crystal, space group, system, theory, remark, result, experiment
fcc Al, -, -, DFT-PBE, -, transverse speed of sound in a polycrystal 3.648 km/s; elastic Debye temperature 479.0 K, "transverse speed of sound 3.04 km/s (approximate), Debye temperature 390 K (fcc, calorimetric, approximate)"
ordered MgS0.5Se0.5, #156, -, DFT-PBEsol, -, elastic constant C33 73.38 GPa; elastic constant C44 15.30 GPa; Poisson's ratio (Hill average) 0.361; longitudinal speed of sound in a polycrystal 5.205 km/s; transverse speed of sound in a polycrystal 2.426 km/s; elastic Debye temperature 281.0 K, -
As, #64, under 2 GPa pressure, DFT (LDA), -, volume 20 Å³ per atom, As (Cmce) at ambient pressure: volume 22.13 Å³/atom (diffraction)
CuGdInO4, #107, -, LAK, -, largest spin moment on one atom 6.699 μB, -
BrHg2P, -, two-dimensional crystal, DFT-HSE06, -, calculated band gap 0.2 eV, -
rock-salt KCl, Fm-3m, at 3 GPa, GW (G0W0 from LDA), -, calculated smallest direct gap 8.476 eV, KCl (Fm-3m) at ambient pressure: optical gap 7.8 eV (lowest absorption peak)
ordered Ti1.5Hf1.5C2Si, #156, -, DFT-PBEsol, -, calculated band gap 0.0 eV, -
CCrNNb, #156, -, DFT-r2SCAN, -, volume 10 Å³ per atom, -
Mn, #225, -, rSCAN, doubtful, calculated band gap 0.0 eV, "Mn (β, P4132): band gap 0 eV (metallic, no gap)"
monoclinic CdH2O2, -, under uniaxial strain of +2% in the [100] direction, DFT (LDA), -, volume 9 Å³ per atom, unstrained CdH2O2 (Cm): volume 9.85 Å³/atom (diffraction)
marcasite-type FeP2, -, -, DFT-PBEsol, -, mean electron mass 1.17 electron masses, -
BGaIn2Sb4, #6, -, PET-OMat-S (machine-learned potential), -, volume 30 Å³ per atom, -
ordered Sc0.8Ga0.2N, #12, -, PET-MAD-S 1.6 (machine-learned potential), -, shear modulus (Hill average) 142.5 GPa; Young's modulus (Hill average) 346.6 GPa; Poisson's ratio (Hill average) 0.216; longitudinal speed of sound in a polycrystal 9.009 km/s; transverse speed of sound in a polycrystal 5.422 km/s; elastic Debye temperature 804.0 K, -
TaNb5AsP5, Cm, -, DFT-PBEsol, -, energy of formation -1.0 eV per atom, -
BiGe2SbSe5, #160, -, rev-vdW-DF2, -, density 6.116 g/cm³; mean distance to the nearest neighbour 2.771 Å; lattice constant a 4.015 Å; lattice constant c 50.81 Å; mean distance from the Se site to its first shell of neighbours 2.885 Å, -
S2Sn, -, "two-dimensional crystal, uniaxial Δa/a_0 = +1.6%, with a the shortest lattice vector", GLLB-SC, -, calculated band gap 2.7 eV, -